Simulation summary

| Formula | Space group | Case | Method | Remark | Result | experiment |
|---|---|---|---|---|---|---|
| MoWSe4 | P-3m1 | +1.2% uniaxial strain along [11-20] | GFN1-xTB (tight binding) | - | volume 19 Å³ per atom | - |
| Ti4Mo4C5 | Cm | - | DFT (LDA) | - | calculated band gap 0.0 eV | - |
| rutile TiO2 | P42/mnm | +1.5% biaxial strain in the (001) plane | DFT-r2SCAN | doubtful | electron effective mass 0.87 electron masses | unstrained TiO2 (anatase, I41/amd): electron mass 1 m_e (approximate) |
| GeSb2Te4 | - | 2D form | PW91 | - | lowest optical phonon at the zone centre (negative if imaginary) -41.91 cm⁻¹ | - |
| WSeTe | P-6m2 | under biaxial strain of -0.75% in the (0001) plane | PBE+D3(BJ) | - | lowest optical phonon at the zone centre (negative if imaginary) 27.73 cm⁻¹ | - |
| Ge15Si | Pm | -3% uniaxial deformation along [010] | MACE-MPA-0 (machine-learned potential) | - | energy relative to the unstrained cell 7.930 meV/atom; uniaxial stress, positive in tension -3.671 GPa | - |
| Cd4S2SeTe | Pm | under 1.5 GPa | DFT-PBEsol | - | lattice constant a 6.954 Å; lattice constant b 4.248 Å; lattice constant c 7.342 Å; density 5.516 g/cm³; mean distance to the nearest neighbour 2.553 Å; shortest distance from Te to its first shell of neighbours 2.728 Å | - |
| cubic perovskite YAlO3 | - | - | PBE+rVV10L | - | electron effective mass 0.46 electron masses | - |
| YZn | Pm-3m | on the lattice of LaZn | DFT (LDA) | - | density of states within about 0.2 eV of the Fermi level 1.175 states/eV per atom; shear modulus (Hill average) 26.83 GPa; Young's modulus (Hill average) 65.63 GPa; elastic constant C11 68.07 GPa; elastic constant C12 25.18 GPa; elastic constant C44 31.17 GPa | unstrained YZn (Pm-3m): C11 94 GPa, C12 46.5 GPa (single crystal, single-crystal measurement), C44 47.3 GPa (single crystal, single-crystal measurement) |
| Sn2Ge2SSe3 | - | 2D form | GLLB-SC | - | calculated smallest direct gap 1.794 eV | - |
| Ga7InN8 | Cmmm | - | DFT-PBE | - | volume 10 Å³ per atom | - |
| CsAuSe | Cmcm | - | PBE0 | - | calculated smallest direct gap 3.245 eV | - |
| Hf2Nb2CN3 | R-3m | - | DFT-r2SCAN | - | density 10.92 g/cm³; mean distance to the nearest neighbour 2.232 Å; lattice constant a 3.197 Å; lattice constant c 30.77 Å; mean distance from the Nb site to its 6 nearest neighbours 2.224 Å | - |
| WMoN2 | P3m1 | - | PW91 | - | density of states within about 0.4 eV of the Fermi level 0.398 states/eV per atom | - |
| NbWGe2Si2 | Amm2 | constrained to the VWGe2Si2 lattice | DFT-r2SCAN | - | mean distance to the nearest neighbour 2.629 Å; mean distance from the Nb site to its 10 nearest neighbours 2.646 Å | - |
| K3NaCr2O8 | P-3m1 | - | DFT-PBE | - | lowest optical phonon at the zone centre (negative if imaginary) 29.11 cm⁻¹ | - |
| Ti2Nb3CrN6 | Cm | - | DFT-PBE | - | mean distance from the Cr site to its 6 nearest neighbours 2.134 Å | - |
| PtNi3GeSi3 | Pm | +1.2% uniaxial deformation along [010] | MACE-MPA-0 (machine-learned potential) | - | volume 13 Å³ per atom | - |
| ScInAl2N4 | P2/m | - | DFT-PBEsol | - | formation energy -1.1 eV per atom | - |
| Al4PAs2Sb | R3m | - | DFT (LDA) | - | formation energy -0.4 eV per atom | - |
| LuScMn4O8 | C2/m | - | DFT-PBEsol | not the ground state; doubtful | largest spin moment on one atom 3.529 μB | - |
| Bi2RuTiO6 | R3 | - | MACE-MPA-0 (machine-learned potential) | - | elastic constant C11 181.9 GPa; elastic constant C12 168.9 GPa; elastic constant C13 86.71 GPa; elastic constant C33 127.5 GPa; elastic constant C44 35.35 GPa | - |
| Li4AsH | I41/a | - | DFT-PBE | - | volume 15 Å³ per atom | - |
| W3MoS8 | P-6m2 | -2.25% biaxial strain parallel to (0001), zero out-of-plane strain | PBE+D3(BJ) | - | static dielectric constant 12 | - |